With r2SCAN+SOC, we obtain for hexagonal SrPt2Au3 (P6/mmm) a mean density of states in a window of roughly ±0.2 eV centred on EF of 0.435 states/eV per atom.
Calculations on orthorhombic Pd5Ag3 (Cmmm) (+1.6% [010] uniaxial strain, lateral dimensions fixed) with AM05 yield a mean density of states in a window of roughly ±0.2 eV centred on EF of 0.834 states/eV per atom, a strain energy of 2.327 meV per atom and a uniaxial stress (tension positive) of 3.129 GPa.
With HSE06, we obtain for tetragonal Fr2ZnF5 (P4/mmm) (+1% axial strain in the [110] direction) (remark: doubtful: the average over energy may be far from the value at the Fermi level itself, and can even change the other way) a mean density of states in a window of roughly ±0.2 eV centred on EF of 0.705 states/eV per atom.
Calculations on rock-salt niobium carbide (+0.75% axial strain in the [111] direction) with optB88-vdW yield a mean density of states in a window of roughly ±0.2 eV centred on EF of 0.381 states/eV per atom, a mean Fermi velocity ⟨vF⟩ of 7.799 10⁵ m/s, a strain energy of 0.791 meV per atom and a uniaxial stress (tension positive) of 3.054 GPa.
Calculations on PdPtAgGa (I4/mmm) (-1% biaxial strain in the (001) plane) with r2SCAN yield a mean density of states in a window of roughly ±0.2 eV centred on EF of 0.245 states/eV per atom, a strain energy of 1.712 meV per atom and an average in-plane stress (tensile positive) of -1.705 GPa.
With HSE06, we obtain for rhombohedral BaCuNiGa (R3m) a mean density of states in a window of roughly ±0.2 eV centred on EF of 0.580 states/eV per atom and a mean Fermi velocity ⟨vF⟩ of 4.949 10⁵ m/s.
With r2SCAN, we obtain for WAu (Cmme) a mean density of states in a window of roughly ±0.2 eV centred on EF of 0.533 states/eV per atom and a mean Fermi velocity ⟨vF⟩ of 5.244 10⁵ m/s.
Measurements on Mn3Pt (Pm-3m) find an ordered moment of 3 μB (for Mn, give or take 0.3, at 77 K, by neutron diffraction, on a powder). Calculations on cubic Mn3Pt (Pm-3m) (biaxially strained by +3% in the (110) plane, cell otherwise fixed) with WC yield a mean density of states in a window of roughly ±0.2 eV centred on EF of 1.257 states/eV per atom, a mean Fermi velocity ⟨vF⟩ of 3.382 10⁵ m/s, a spin polarization ratio near the Fermi energy of 15.72 % and a largest atomic spin magnetic moment of 0.763 Bohr magnetons.
Calculations on Au5Ni (P4/mmm) with HSE06 yield a mean density of states in a window of roughly ±0.2 eV centred on EF of 0.276 states/eV per atom.
With PBEsol, we obtain for trigonal Ga2AlN2P (P3m1) (biaxially strained by +2% in the (11-20) plane, cell otherwise fixed) a mean density of states in a window of roughly ±0.2 eV centred on EF of 0.097 states/eV per atom, an isotropically averaged Drude plasma energy of 2.135 eV, a direction-averaged resistivity scaling figure of merit (ρ0λ) of 56.83 10⁻¹⁶ Ω m², a strain energy of 11.02 meV per atom and an average in-plane stress (tensile positive) of 6.115 GPa.
Calculations on rhombohedral Li3MoSe3F3 (R3) with LDA yield a mean density of states in a window of roughly ±0.2 eV centred on EF of 0.044 states/eV per atom.
Calculations on tetragonal RbCu4S3 (P4/mmm) with WC yield a mean density of states in a window of roughly ±0.2 eV centred on EF of 0.501 states/eV per atom.
With HSE06, we obtain for orthorhombic Au2In2B (Immm) (in the Ir2In2B lattice) a mean density of states in a window of roughly ±0.2 eV centred on EF of 0.280 states/eV per atom.
With r2SCAN, we obtain for cubic MgCaAuAg (F-43m) a mean density of states in a window of roughly ±0.2 eV centred on EF of 0.434 states/eV per atom, a mean Fermi velocity ⟨vF⟩ of 8.652 10⁵ m/s, an isotropically averaged Drude plasma energy of 6.584 eV and a direction-averaged resistivity scaling figure of merit (ρ0λ) of 10.72 10⁻¹⁶ Ω m².
Calculations on LaPtIn3 (I4mm) (+1% biaxial strain in the (001) plane) with HSE06 yield a mean density of states in a window of roughly ±0.2 eV centred on EF of 0.386 states/eV per atom, a strain energy of 1.050 meV per atom and an average in-plane stress (tensile positive) of 0.669 GPa.
Calculations on trigonal Hf2TaNbN4 (P3m1) with PBEsol yield a mean density of states in a window of roughly ±0.2 eV centred on EF of 0.300 states/eV per atom, a Voigt–Reuss–Hill shear modulus of 171.4 GPa, a modulus of elasticity (Hill average) of 434.7 GPa, a c11 of 563.5 GPa, a c12 of 175.7 GPa and a c13 of 190.1 GPa.
Calculations on orthorhombic CaNiAg (Imma) with r2SCAN yield a mean density of states in a window of roughly ±0.2 eV centred on EF of 0.460 states/eV per atom, an isotropically averaged Drude plasma energy of 3.786 eV and a direction-averaged resistivity scaling figure of merit (ρ0λ) of 17.55 10⁻¹⁶ Ω m².
Calculations on orthorhombic BaCu4As2 (Cmmm) (-1.2% (100) biaxial strain) with r2SCAN+SOC yield a mean density of states in a window of roughly ±0.2 eV centred on EF of 0.384 states/eV per atom.
Calculations on tetragonal FeGa2Te4 (P-42m) (-1.2% axial strain in the [001] direction) with PBEsol (remark: not the ground state) yield a mean density of states in a window of roughly ±0.2 eV centred on EF of 0.457 states/eV per atom, a spin polarization ratio near the Fermi energy of -59.63 %, a largest atomic spin magnetic moment of 3.063 Bohr magnetons, a strain energy of 0.460 meV per atom and a uniaxial stress (tension positive) of -0.396 GPa.
With PBEsol, we obtain for tetragonal Sb4AlNAs4 (I-4) a mean density of states in a window of roughly ±0.2 eV centred on EF of 0.203 states/eV per atom, a Voigt–Reuss–Hill shear modulus of 13.02 GPa, a modulus of elasticity (Hill average) of 35.70 GPa, a c11 of 59.08 GPa, a c12 of 29.66 GPa and a c13 of 40.51 GPa.
Calculations on trigonal LaY2NO2 (P-3m1) with r2SCAN+SOC (remark: doubtful: the average over energy may be far from the value at the Fermi level itself, and can even change the other way) yield a mean density of states in a window of roughly ±0.2 eV centred on EF of 0.193 states/eV per atom.
Calculations on YAu2Ge2 (I4/mmm) (on the lattice of YPd2Ge2) with r2SCAN+rVV10 yield a mean density of states in a window of roughly ±0.2 eV centred on EF of 0.222 states/eV per atom.
Calculations on rhombohedral Sn9Si (R3m) (+2% (0001) biaxial strain) with r2SCAN yield a mean density of states in a window of roughly ±0.2 eV centred on EF of 0.053 states/eV per atom, a strain energy of 8.223 meV per atom and an average in-plane stress (tensile positive) of 1.888 GPa.
With r2SCAN, we obtain for alpha-AuTi3 (Pm-3m) a mean density of states in a window of roughly ±0.2 eV centred on EF of 1.469 states/eV per atom and a mean Fermi velocity ⟨vF⟩ of 1.941 10⁵ m/s.
With rSCAN, we obtain for Ag3In (P-6m2) a mean density of states in a window of roughly ±0.2 eV centred on EF of 0.245 states/eV per atom.
With LDA, we obtain for rhombohedral Zr2C (dizirconium carbide) (R-3m) a mean density of states in a window of roughly ±0.2 eV centred on EF of 0.476 states/eV per atom and a mean Fermi velocity ⟨vF⟩ of 4.100 10⁵ m/s.
Calculations on cubic PdCuAl2 (Fm-3m) with sX-LDA yield a mean density of states in a window of roughly ±0.2 eV centred on EF of 0.168 states/eV per atom and a mean Fermi velocity ⟨vF⟩ of 14.78 10⁵ m/s.
Calculations on tetragonal AgAl (I41/amd) (in the AgIn lattice) with HSE06 yield a mean density of states in a window of roughly ±0.2 eV centred on EF of 0.372 states/eV per atom.
Calculations on tetragonal Mg4RhNi (I422) with HSE12s (remark: doubtful) yield a mean density of states in a window of roughly ±0.2 eV centred on EF of 0.354 states/eV per atom.
With r2SCAN, we obtain for MgTiCuZn (F-43m) a mean density of states in a window of roughly ±0.2 eV centred on EF of 0.500 states/eV per atom and a mean Fermi velocity ⟨vF⟩ of 4.402 10⁵ m/s.
Calculations on tetragonal In2AlGaTe4 (I-42m) with HISS yield a mean density of states in a window of roughly ±0.2 eV centred on EF of 0.101 states/eV per atom.
Calculations on V4Ga2CN (P-3m1) with WC (remark: doubtful: the average over energy may be far from the value at the Fermi level itself, and can even change the other way) yield a mean density of states in a window of roughly ±0.2 eV centred on EF of 0.637 states/eV per atom.